Calculations on BaMn2Sb2 (space group I4/mmm) with HSE yield a unit-cell edge length a of 4.469 Å and a length of lattice vector c of 14.467 Å. Experimentally, it has a = 4.397, c = 14.33 Å (tetragonal ThCr2Si2-type, single crystal, 300 K, single-crystal XRD).